Calculated properties

Task: estimate the PBE+U result for HoGdPd8C2 [P6/mmm].
Answer: volume per atom 16 Å³/atom

Q: What does GGA-PBE give for Rb2ScAgBr6 [Fm-3m] (+1.5% biaxial strain in the (111) plane)?
A: The volume per atom is 34 Å³/atom.

Task: estimate the PET-MAD-S 1.6 (machine-learned potential) result for ordered Ge0.5Sn0.5PbC [Imm2].
Answer: volume per atom 22 Å³/atom

Q: What does GGA-PBEsol give for TiTaRu2 [Fm-3m]?
A: The volume per atom is 15 Å³/atom.

Q: What does SevenNet-l3i5 (machine-learned potential) give for CuZn [R-3m]?
A: The volume per atom is 13 Å³/atom.
In experiments on CuZn (Pm-3m), the volume is 12.77 Å³/atom (diffraction).

Task: estimate the PET-MAD-S 1.6 (machine-learned potential) result for high cristobalite (SiO2) (P = 1.5 GPa).
Answer: volume per atom 17 Å³/atom
In experiments on SiO2 (Fd-3m) at ambient pressure, the volume is 15.04 Å³/atom (diffraction).

Q: What does PET-OMAD-S (machine-learned potential) give for 2H-ZnSe?
A: The volume per atom is 22 Å³/atom.
When it is measured, the volume is 22.39 Å³/atom (diffraction).

Task: estimate the PBE+D3(BJ) result for Ga2STe2 [R3m].
Answer: volume per atom 24 Å³/atom

Task: estimate the PBE+D3(BJ) result for cubic CsO4Cl.
Answer: volume per atom 21 Å³/atom
In the lab, it shows a volume of 21.01 Å³/atom (diffraction).

Task: estimate the GGA-PBE result for IrSi [Pm-3m].
Answer: volume per atom 14 Å³/atom
Experimentally, IrSi (Pnma) has a volume of 13.99 Å³/atom (diffraction).

Task: estimate the PET-OMat-S (machine-learned potential) result for Al4C2Ge [R3m] (P = 2 GPa).
Answer: volume per atom 14 Å³/atom

Task: estimate the r²SCAN result for HfTa2C3 [P-3m1].
Answer: volume per atom 12 Å³/atom

Q: What does PET-OMat-S (machine-learned potential) give for WAs2 [C2/m] (ε_biax = -0.8% in the (010) plane)?
A: The volume per atom is 17 Å³/atom.

Q: What does GGA-PBEsol give for WMo6 [Fmmm]?
A: The volume per atom is 15 Å³/atom.

Task: estimate the GGA-PBE result for rocksalt TaC (P = 10 GPa).
Answer: volume per atom 11 Å³/atom
As measured, TaC (Fm-3m) at ambient pressure has a volume of 11.04 Å³/atom (diffraction).

Task: estimate the Tersoff (force field) result for GeSi5 [C2/m] (-1% uniaxial strain along [010]).
Answer: volume per atom 20 Å³/atom

Task: estimate the GGA-PBE result for Fe3Co2Pt [Cmmm].
Answer: volume per atom 12 Å³/atom

Q: What does PET-MAD-S 1.6+D3(BJ) (machine-learned potential) give for Br2Cl3F3 [Cm] (+0.75% biaxial strain in the (001) plane)?
A: The volume per atom is 23 Å³/atom.

Task: estimate the GFN1-xTB (tight binding) result for GaB5N3P3 [Amm2].
Answer: volume per atom 14 Å³/atom

Q: What does PBE+D3(BJ) give for In2AlAs3 [I-4m2]?
A: The volume per atom is 27 Å³/atom.

Q: What does GGA-PBE give for Y2SbTe2S [P-3m1]?
A: The volume per atom is 28 Å³/atom.

Q: What does MACE-MPA-0 (machine-learned potential) give for MnTiO3 [R3c] (remark: not the ground state)?
A: The volume per atom is 11 Å³/atom.
Experimentally, MnTiO3 (R-3) has a volume of 10.89 Å³/atom (diffraction).

Task: estimate the GGA-PBE result for BaLaMn2Sb4 [I4mm].
Answer: volume per atom 28 Å³/atom

Q: What does LDA give for ZrMoS4 [P-6m2]?
A: The volume per atom is 19 Å³/atom.

Task: estimate the MACE-MPA-0 (machine-learned potential) result for TiCoAgAl [P4mm] (ε_biax = -1.2% in the (001) plane).
Answer: volume per atom 14 Å³/atom

Task: estimate the GGA-PBE result for Ca2Au3Sb3O8 [R32].
Answer: volume per atom 15 Å³/atom

Q: What does GGA-PBE give for LaSc3N4 [Cmmm] (P-1 ordering)?
A: The volume per atom is 13 Å³/atom.

Task: estimate the GGA-PBEsol result for Ca2TiCrO6 [P4/mmm].
Answer: volume per atom 11 Å³/atom

Q: What does PBE+D3(BJ) give for Ta3SeI7 [P6_3mc]?
A: The volume per atom is 30 Å³/atom.

Q: What does MACE-MPA-0 (machine-learned potential) give for Pb2ZnTe3 [I4/mmm]?
A: The volume per atom is 32 Å³/atom.

Q: What does PBE+U give for zincblende HgSe?
A: The volume per atom is 31 Å³/atom.
In experiments on it, the volume is 28.15 Å³/atom (diffraction).

Q: What does PET-OMAD-S (machine-learned potential) give for rocksalt BAs?
A: The volume per atom is 12 Å³/atom.
When BAs (F-43m) is measured, the volume is 13.63 Å³/atom (diffraction).